Compound; Space group; System; measured; Functional; Remark; Result
zinc-blende ZnSe; -; (110)-oriented surface, 10.1 Å thick; -; PBE; -; "mean nearest-neighbour (NN) spacing 2.439 Å; film thickness (nucleus to nucleus) 8.427 Å; minimum distance between any two atoms 2.410 Å"
Al2CS; R-3m; (11-20) surface, 9.6 Å film; -; PBE; -; E_vac − E_VBM 4.73 eV
Ru5Ni; Pmn21; (100) surface, 8.1 Å film; -; rVV10; -; electron work function 4.79 eV
rock-salt SnSe; Fm-3m; (110) surface, 4.2 Å film; bulk SnSe (orthorhombic, Pnma): band gap = 0.9 eV; PBE; -; computed bandgap 1.19 eV
CdHgZn2S4; Cm; neutral Hg-on-Cd antisite, +1% biaxial strain in the (10-10) plane, 32-atom supercell; -; PBEsol; -; "mean radial shift ⟨Δr⟩ of the defect's first neighbours (negative if inward) 0.016 Å; maximum host-atom displacement Δr_max 0.041 Å"
Sb2SeTe2; R3m; -; Sb2SeTe2 (alloy, R-3m): band gap = 0.38 eV (4.2 K, infrared transmission); HSE06@PBE; -; computed lowest direct bandgap 0.249 eV
S; Pm-3m; (001) surface, 15.2 Å film; S (Fddd): work function = 5.4 eV; PBE; doubtful: the cells may differ in a second way, such as a distortion that only some of them made, so their differences needn't come from the stated change; electron work function 5.51 eV
BaMgC2O6; R-3m; (11-20)-oriented surface, 7.5 Å thick; -; LDA; -; computed lowest direct bandgap 3.732 eV
BaPd2As2; P2/m; neutral Ba vacancy, 30-atom simulation cell; -; PBE; -; D(E) averaged from about 0.4 eV below to about 0.4 eV above E_F 0.520 states/eV per atom
Ba2ZrSnO6; Fm-3m; Nb atom occupying a Zr lattice site, 1 out of 4; -; PBE; doubtful: the moment doesn't fit the electron count, so bands are partly filled on this k-mesh; "total spin moment m_s of the cell 0.783 μ_B; highest spin magnetic moment among all atomic sites 0.554 μ_B"
defect chalcopyrite CdAl2S4; I-4; -; -; PW91; doubtful: it includes the strain energy of another functional's geometry; E_form -1.02 eV per atom
Cu3Se2; P-421m; (100)-oriented surface, 9.4 Å thick; -; PBEsol; -; electron work function 5.51 eV
MnAs2O6; P-31m; neutral Mn self-interstitial, 27-atom simulation cell; -; PBE; -; "total spin moment m_s of the cell 19.93 μ_B; highest spin magnetic moment among all atomic sites 4.018 μ_B"
TiSe; Pnma; (001)-oriented surface, 6.2 Å thick; -; PBE; doubtful: it includes the strain energy of another functional's geometry; surface energy σ 0.90 J/m^2
YAlN2; P3m1; (11-20) surface, 6.9 Å film; -; PBE; doubtful: it includes the strain energy of another functional's geometry; surface energy σ 0.72 J/m^2
cubic GaP; -; (110)-oriented surface, 7.8 Å thick; ionisation energy = 6.01 eV ((110) face); PBE; -; E_vac − E_VBM 5.37 eV